trimagnesium diarsenide (P-3m1), on the lattice of Mg3Sb2 | SCAN | computed smallest direct gap: 0.590 eV; vs experiment: unstrained Mg3As2 (cubic, Ia-3): band gap = 2.6 eV
hexagonal La2O3 (P-3m1), at 4 GPa | DFT-PBEsol | lattice constant a: 3.889 Å | lattice constant c: 5.918 Å | density: 6.980 g/cm³ | mean distance to the nearest neighbour: 2.402 Å | shortest distance from La to its first shell of neighbours: 2.337 Å | longest distance from La to its first shell of neighbours: 2.665 Å; vs experiment: La2O3 (hexagonal, P-3m1) at ambient pressure: a = 3.937, c = 6.13 Å, density = 6.51 g/cm³ (X-ray)
hexagonal tantalum diboride, +5.4% shear strain between [1-100] and [0001] | MACE-MPA-0 (machine-learned potential) | energy relative to the unstrained cell: 24.08 meV/atom | shear stress: 15.39 GPa
γ-TiAl (P4/mmm), +1.5% biaxial strain in the (001) plane | DFT-r2SCAN | phonon-limited resistivity at 300 K: 18 μΩ cm; vs experiment: unstrained TiAl (phase not stated): resistivity = 48.5 μΩ cm (fused sample)
2H-aluminium nitride, -0.75% biaxial strain in the (0001) plane | DFT-PBEsol | lowest optical phonon at the zone centre (negative if imaginary): 232.3 cm⁻¹ | mean lattice thermal conductivity at 300 K: 324.8 W/(m K) | lattice thermal conductivity across the c axis at 300 K: 336.9 W/(m K) | lattice thermal conductivity along the c axis at 300 K: 300.7 W/(m K) | mean lattice thermal conductivity at 300 K with a single isotope of each element: 325.2 W/(m K); vs experiment: unstrained AlN (2H, P63mc): thermal conductivity = 2.85 W/(cm K); unstrained AlN (P63mc): thermal conductivity = 250 W/(m K) (ceramic); unstrained AlN (wurtzite, P63mc): thermal conductivity = 180 W/(m K) (ceramic)
zinc-blende gallium monophosphide, +1% biaxial strain in the (001) plane | DFT-r2SCAN | mean electron effective mass: 0.31 m_e; vs experiment: unstrained GaP (zincblende, F-43m): electron mass = 0.35 m_e
half-Heusler GeNiZr (F-43m) | DFT-PBEsol | volume: 16 Å³/atom
3R-CuO2Sc | DFT-r2SCAN | volume: 13 Å³/atom; vs experiment: volume = 12.75 Å³/atom (diffraction)
WCu (P4/nmm) | PET-OMAD-S (machine-learned potential) (remark: without LO-TO splitting) | highest zone-center phonon frequency: 224 cm-1
Mo3Ni (Pm-3m) | EAM (force field) | lowest optical phonon at the zone centre (negative if imaginary): 127.1 cm⁻¹
Ga2PSb (P-4m2) | PET-OMAD-S (machine-learned potential) | volume: 24 Å³/atom
HgTe (F-43m) | DFT (LDA) | volume: 33 Å³/atom; vs experiment: volume = 33.85 Å³/atom (diffraction)
antiperovskite CMgNi3, -3.6% biaxial strain in the (001) plane, other dimensions held | revPBE | density of states within about 0.2 eV of the Fermi level: 0.868 states/eV per atom | energy relative to the unstrained cell: 38.81 meV/atom | mean in-plane stress, positive in tension: -17.70 GPa
CsCl-type CoGa, on the lattice of CoAl | PET-OMat-S (machine-learned potential) (remark: without LO-TO splitting) | highest zone-center phonon frequency: 244 cm-1
osmium(IV) oxide (P4_2/mnm), +1% biaxial strain in the (001) plane | DFT-PBEsol | phonon-limited resistivity at 300 K: 40 μΩ cm; vs experiment: unstrained OsO2 (P42/mnm): resistivity = 60 μΩ cm (single crystal, 300 K, approximate)
Ti2VCN2 (I4/mmm) | DFT-r2SCAN | bulk modulus: 297 GPa
beryllium (P6_3/mmc), at 3 GPa | r2SCAN+D4 | volume: 8 Å³/atom; vs experiment: Be (P63/mmc) at ambient pressure: volume = 8.11 Å³/atom (diffraction)
CaNi2Si2 (I4/mmm) | PET-OMAD-S (machine-learned potential) | shear modulus (Hill average): 51.61 GPa | Young's modulus (Hill average): 133.6 GPa | elastic constant C11: 188.0 GPa | elastic constant C12: 41.48 GPa | elastic constant C13: 86.94 GPa | elastic constant C33: 169.1 GPa
rutile ruthenia, +1.5% uniaxial strain along [110] | DFT-PBEsol | electron-phonon coupling constant λ: 1.573 | electrons' mean free path at 300 K: 4.123 nm
BaBr2N2Sr3 (Pm) | DFT-PBEsol (remark: doubtful) | hole mass (harmonic mean over directions): 6.228 m_e
hcp elemental magnesium | DFT-PBEsol | density: 1.794 g/cm³ | mean distance to the nearest neighbour: 3.162 Å | lattice constant a: 3.175 Å | lattice constant c: 5.152 Å | mean distance from the Mg site to its 12 nearest neighbours: 3.169 Å; vs experiment: density = 1.74 g/cm³ (cast), a = 3.209, c = 5.21 Å (hcp, 298 K)
AlB2-type niobium diboride (P6/mmm) | DFT-PBEsol | elastic constant C13: 193.9 GPa | elastic constant C33: 469.8 GPa | elastic constant C44: 235.3 GPa | Poisson's ratio (Hill average): 0.210 | longitudinal speed of sound in a polycrystal: 9.223 km/s | transverse speed of sound in a polycrystal: 5.585 km/s
cubic boron monoarsenide (F-43m), +1.5% biaxial strain in the (001) plane | DFT-PBEsol | shear modulus (Hill average): 124.6 GPa | Young's modulus (Hill average): 282.3 GPa | energy relative to the unstrained cell: 5.700 meV/atom | mean in-plane stress, positive in tension: 4.430 GPa | Poisson's ratio (Hill average): 0.133; vs experiment: unstrained BAs (cubic, F-43m): shear modulus = 128 GPa, Young's modulus = 388 GPa (single crystal), Poisson's ratio = 0.22
CaCd2P2 (P-3m1) | TASK | computed band gap: 2.0 eV; vs experiment: band gap = 1.58 eV (powder, photoluminescence)